Simulation summary

| formula | symmetry | system | functional | volume [Å³/atom] | experiment |
|---|---|---|---|---|---|
| InB3N4 | C2/m | - | r2SCAN+D3(BJ) | 10.4 | - |
| NiSc6Te2 | P-62m | [11-20] axis strained uniaxially by -1.6% | DFT (LDA) | 20.1 | - |
| fluorite-type cobalt disilicide | Fm-3m | at 3 gigapascals | DFT-PBEsol | 12.3 | CoSi2 (Fm-3m) at ambient pressure: volume 12.87 Å³/atom (diffraction) |
| MgSe | P63mc | - | DFT-PBE | 26.9 | - |
| Hf3Sc | P63/mmc | [0001] axis strained uniaxially by -1.6% | PET-OMAD-S (machine-learned potential) | 21.7 | - |
| YAg2P2 | I4/mmm | - | SevenNet-l3i5 (machine-learned potential) | 19.0 | - |
| IrCu3Al8 | C222 | - | MACE-MPA-0 (machine-learned potential) | 15.2 | - |
| magnesium sulphide (MgS) | F-43m | [111] axis strained uniaxially by +1.5% | SCAN | 22.6 | unstrained MgS (Fm-3m): volume 17.61 Å³/atom (diffraction) |